Simulation summary

(010) CoHf3 surface (space group No. 63)
functional: DFT-r2SCAN
surface energy: 1.76 J m⁻²

Pb3CaTe4 (space group No. 166)
functional: r2SCAN+rVV10
formation energy: -0.83 eV per atom

farringtonite Mg3(PO4)2 (space group P21/c), (13-1) surface
functional: DFT-r2SCAN
surface energy: 0.97 J m⁻²

Ba8Sr7RuO2(O2)15 (space group P1), (-111) surface
functional: DFT-r2SCAN
remark: may be polar
surface energy: 0.48 J m⁻²

HgCu2GeTe2S2 (space group No. 5)
functional: r2SCAN+rVV10, with faces that a learned potential relaxed and DFT didn't
5 nm particle formation energy from slabs optimized with a machine learning potential rather than DFT: -0.138 eV per atom

TlAg7Cd16Ga8S32 (space group Cm)
functional: r2SCANh
net magnetic moment μ: 0.00 μ_B/atom

(130) Ti2ZrS surface (space group No. 63)
functional: the study of adsorption in HSE06+D4 (starting from r2SCAN's structures)
OH adsorption energy (HSE06+D4): -2.61 eV
HSE06-D4 Ead of Cl: -3.07 eV
HSE06+D4 adsorption energy difference ΔE_Cl* − ΔE_OH*: -0.45 eV

inverse spinel Mg2TiO4 (space group Imma)
functional: DFT-r2SCAN
electronic part of the relative permittivity at the r²SCAN level: 3.87

Ni4Zr3Si4 (space group No. 71)
functional: DFT-r2SCAN
K0: 181 GPa

TcTlO3 (space group No. 221), point defect V(O)^×, O-rich
functional: DFT-r2SCAN
defect formation energy: 3.27 eV

FeCo4Ni4 (space group I4/mmm)
functional: DFT-r2SCAN
average energy of a set of vacancies: 1.69 eV

Zn2PdMg (space group No. 139)
functional: r2SCAN+rVV10
mass per unit volume: 7.44 g/cc
energy relative to competing phases: 18 meV atom⁻¹
E_coh: 2.84 eV per atom
density of states at the Fermi energy: 0.20 per eV per atom

HfSe2I2 (space group No. 12)
functional: HSE06+D3
computed band gap: 1.89 eV

InSbO2 (space group No. 194)
functional: DFT-r2SCAN
V/N: 16.0 A^3/atom

SnCdAg2Se2S2 (space group No. 5), point defect H(i)
functional: the study of a defect (r2SCAN+rVV10, against HSE06's band edges)
formation energy of the defect with the Fermi level at mid-gap, under growth conditions that favour it: 1.03 eV

Hg2SnSe4 (space group I-4)
functional: G0W0 from r2SCAN (with r2SCAN's spin-orbit coupling added)
computed direct bandgap Eg,dir (G0W0 with SOC): 0.97 eV
computed difference between the direct and fundamental band gaps (G0W0+SOC): 0.00 eV

cubic CdS (space group No. 216)
functional: DFT-HSE06
V/N: 25.5 A^3/atom
expt.: volume 24.81 Å³/atom (diffraction)

(01-15) Ti2ScN2 surface (space group No. 166), slab: large
functional: RPBE
DFT-RPBE adsorption energy E_ads of H: -1.25 eV
OH adsorption energy (RPBE): -2.194 eV
H adsorption energy minus OH adsorption energy (RPBE): 0.95 eV

Bi3ZnPd12 (space group No. 123)
functional: DFT-r2SCAN
mass per unit volume: 12.33 g/cc
energy relative to competing phases: 2 meV atom⁻¹
E_coh: 3.86 eV per atom
density of states at the Fermi energy: 0.25 per eV per atom

(02-21) HfCs2F6 surface (space group No. 164)
functional: r2SCAN+rVV10
surface energy: 0.29 J m⁻²

(10-10) CrTiAs2 surface (space group No. 164)
functional: DFT-r2SCAN
surface energy: 1.19 J m⁻²

TmPtCuSi2 (space group I-4m2)
functional: DFT-r2SCAN
mass per unit volume: 10.04 g/cc
energy relative to competing phases: 3 meV atom⁻¹
density of states at the Fermi energy: 0.30 per eV per atom

(11-23) α-Zr surface (space group No. 194)
functional: DFT-r2SCAN
surface energy: 1.93 J m⁻²
expt.: Zr (α (hcp), P63/mmc): mean surface energy 1.9 J/m²

(001) ScPS4 surface (space group No. 2)
functional: r2SCAN+rVV10
ionization potential (IP): 6.71 eV